Q: What does GGA-PBE give for β-silicon nitride?
A: The mean high-frequency relative permittivity is 4.251.
In experiments on it, the electronic permittivity is 4.

Task: estimate the GGA-PBEsol result for alpha-cristobalite silica (+2% biaxial strain in the (100) plane).
Answer: mean high-frequency relative permittivity 2.202 and wavenumber of the lowest-lying optical phonon at the Brillouin zone centre (negative if imaginary) 19.69 cm⁻¹
Experiment gives unstrained SiO2 (P41212) an electronic permittivity of 2.2 (along c).

Task: estimate the GGA-PBEsol result for SnTeO4 (Cmmm).
Answer: mean high-frequency relative permittivity 7.032

Q: What does GGA-PBE give for greenockite (cadmium sulfide) (-1.6% biaxial strain in the (0001) plane) (remark: doubtful)?
A: The mean high-frequency relative permittivity is 6.117 and the isotropically averaged refractive index n(λ → ∞) is 2.473.
Experiment gives unstrained CdS (P63mc) an electronic permittivity of 5.24 and a refractive index of 2.32.

Q: What does GGA-PBEsol give for orthorhombic ordered Ge₀.₅Sn₀.₅O₂ (Cmmm) (remark: doubtful)?
A: The mean high-frequency relative permittivity is 4.647 and the isotropically averaged refractive index n(λ → ∞) is 2.156.

Task: estimate the GGA-PBE result for tetragonal rutile tin dioxide (remark: doubtful).
Answer: mean high-frequency relative permittivity 4.818 and isotropically averaged refractive index n(λ → ∞) 2.195
When SnO2 (P42/mnm) is measured, the electronic permittivity is 3.92 (rutile, low temperature) and the refractive index is 2 (at 589 nm).

Q: What does GGA-PBEsol give for rhombohedral Cs₄HgP₂ (cesium mercury phosphide) (R3̄m) (remark: doubtful)?
A: The mean high-frequency relative permittivity is 5.532 and the isotropically averaged refractive index n(λ → ∞) is 2.352.

Q: What does PBE+D3(BJ) give for trigonal ordered WS₀.₅Se₁.₅ (P3m1) (+1.5% biaxial strain in the (0001) plane) (remark: doubtful)?
A: The mean high-frequency relative permittivity is 12.91 and the isotropically averaged refractive index n(λ → ∞) is 3.592.

Q: What does PBE+D3(BJ) give for monoclinic ordered W₀.₅Mo₀.₅Te₂ (Cm) (at 1 GPa) (remark: doubtful)?
A: The mean high-frequency relative permittivity is 18.05 and the isotropically averaged refractive index n(λ → ∞) is 4.249.

Task: estimate the PBE+D3(BJ) result for trigonal ordered MoSe₁.₅Te₀.₅ (P3m1) (-0.8% biaxial strain in the (0001) plane) (remark: doubtful).
Answer: mean high-frequency relative permittivity 15.66 and isotropically averaged refractive index n(λ → ∞) 3.957

Task: estimate the GGA-PBEsol result for tetragonal hafnium oxide (+2% biaxial strain in the (001) plane).
Answer: mean high-frequency relative permittivity 5.016, isotropically averaged refractive index n(λ → ∞) 2.240 and extraordinary minus ordinary refractive index -0.158
Experimentally, unstrained HfO2 (phase not stated) has an electronic permittivity of 4 (from refractive index squared) and a refractive index of 1.95 (infrared).

Task: estimate the GGA-PBEsol result for orthorhombic Ta₂Se₅ (tantalum selenide) (Pmmn) (remark: doubtful).
Answer: mean high-frequency relative permittivity 10.18 and isotropically averaged refractive index n(λ → ∞) 3.191